Simulation summary

Experiment gives Nb3Au (Pm-3n) a volume of 17.56 Å³/atom (diffraction).
Task: estimate the LAK result for A15 Nb3Au.
Answer: volume per atom 18 Å3/atom

Experimentally, NaV2O4 (C2/c) has a volume of 11.58 Å³/atom (293 K, diffraction).
Q: What does BLYP give for monoclinic NaV2O4 [C2/c]?
A: The volume per atom is 12 Å3/atom.

Experimentally, BaCuSF (P4/nmm) has a = 4.123, c = 9.033 Å.
Task: estimate the revPBE+D3 result for tetragonal BaCuSF [P4/nmm].
Answer: cell parameter a 4.053 Å and cell parameter along the c axis 9.029 Å

In experiments on CrTe2 (P-3m1), the saturation moment per atom is 0.7 μB (magnetisation).
Q: What does revTPSS give for 1T-CrTe2?
A: The net magnetization is 0.8 μ_B/atom.

When KO2 (I4/mmm) is measured, the formation enthalpy is -280 kJ/mol (298 K).
Task: estimate the LDA result for tetragonal KO2 [I4/mmm].
Answer: heat of formation -1.1 eV per atom

Measurements on Ni2P (P-62m) find a volume of 11.17 Å³/atom (diffraction).
Q: What does PBE+U give for Ni2P [P-62m]?
A: The volume per atom is 12 Å3/atom.

In the lab, LaSi (Pnma) shows a formation enthalpy of -130 kJ/mol (298 K).
Task: estimate the PBE0 result for FeB-type LaSi.
Answer: heat of formation -0.8 eV per atom

Experimentally, Ce2O3 (P321) has a volume of 15.80 Å³/atom (diffraction).
Q: What does GGA-PBE give for hexagonal Ce2O3?
A: The volume per atom is 15 Å3/atom.

Q: What does r2SCAN+D4 give for BaSnS2 [P21/c]?
A: The heat of formation is -1.5 eV per atom.

Q: What does MS2 give for rock-salt YbS [Fm-3m]?
A: The effective isotropic shear modulus μ is 57.8 GPa, the tensile modulus (isotropic) is 138 GPa, the ν (polycrystalline) is 0.195, the stiffness matrix element C11 is 199 GPa, the stiffness matrix element C12 is 13.7 GPa and the stiffness matrix element C13 is 13.7 GPa.

Measurements on MnPtSn (F-43m) find a = 6.263 Å (diffraction).
Q: What does revPBE+D3 give for half-Heusler MnPtSn [F-43m]?
A: The cell parameter a is 6.130 Å.

Q: What does r²SCAN give for FeB-type YNi [Pnma]?
A: The heat of formation is -0.4 eV per atom.

In the lab, SrTiO3 (Pm-3m) shows an electronic permittivity of 5.2 (perovskite).
Q: What does RPBE give for cubic SrTiO3?
A: The ion-clamped dielectric constant is 6.30.

Task: estimate the LAK result for tetragonal Hf3Si2 [P4/mbm].
Answer: heat of formation -0.8 eV per atom

Measurements on PbCu2O2 (C2/c) find a = 8.223, b = 8.289, c = 6.015 Å (diffraction, on the paper's own axes).
Q: What does r2SCAN+D4 give for monoclinic PbCu2O2 [C2/c]?
A: The cell parameter a is 8.094 Å, the b-axis lattice constant is 8.259 Å, the cell parameter along the c axis is 6.018 Å and the crystallographic angle β is 132.80 degrees.

Q: What does r2SCAN+D4 give for orthorhombic YAu3 [Pmmn]?
A: The cell parameter a is 4.997 Å, the b-axis lattice constant is 6.153 Å and the cell parameter along the c axis is 5.099 Å.